DFT results

Formula	Space group	Case	lab value	Functional	Result
C12H10Li2N4O10	P2_1/m, No. 11	-	-	HSE06	calculated 1L band gap 4.12 eV
Cu3Ga3Te4Se2	C2	neutral Cu vacancy, site 4c at 0.04 0 0.29, Cu-rich	-	r2SCAN+rVV10	defect formation energy 0.08 eV
schafarzikite-type zinc antimonite	-	-	volume = 15.28 Å³/atom (diffraction)	r2SCAN	cell volume per atom 15.6 Å^3/atom
Hf5Ge3(0001)	P6_3/mcm, No. 193	Hf3Ge3 termination above 2 Hf and, on the other side, 2 Hf termination above Hf3Ge3	-	r2SCAN	surface energy averaged over both terminations 1.90 J/m²; average of the principal surface stresses (mean of both faces, tension positive) 2.2 N/m
Ag2GaAlSe4	I-4	Se vacancy	-	DD-RSH-CAM	(2+/0) thermodynamic transition level above the valence band edge 1.01 eV; (2+/0) thermodynamic transition level below the conduction band edge 1.40 eV; (0/1−) thermodynamic transition level above the valence band edge 1.90 eV; (0/1−) thermodynamic transition level below the conduction band edge 0.51 eV; (1−/2−) thermodynamic transition level above the valence band edge 2.41 eV; (1−/2−) thermodynamic transition level below the conduction band edge 0.00 eV
β-moly disilicide(0001)	P6_222, No. 180	MoSi2 termination above MoSi2	-	r2SCAN	Mo surface-atom displacement along the outward normal, referenced to the slab center -0.16 Å; Si surface-atom displacement along the outward normal, referenced to the slab center 0.04 Å
Sr3Ga2O6	I4/mmm	Ga on Sr's site, site 2a at 0 0 0, in the growth that favours it most	-	r2SCAN with HSE06 band edges	defect formation energy at the valence band maximum (q = +1) -0.41 eV; defect formation energy at the valence band maximum (q = 0) 2.42 eV
Nb2ZrC2(011)	Immm, No. 71	Nb termination above C	-	r2SCAN	vacuum work function 3.51 eV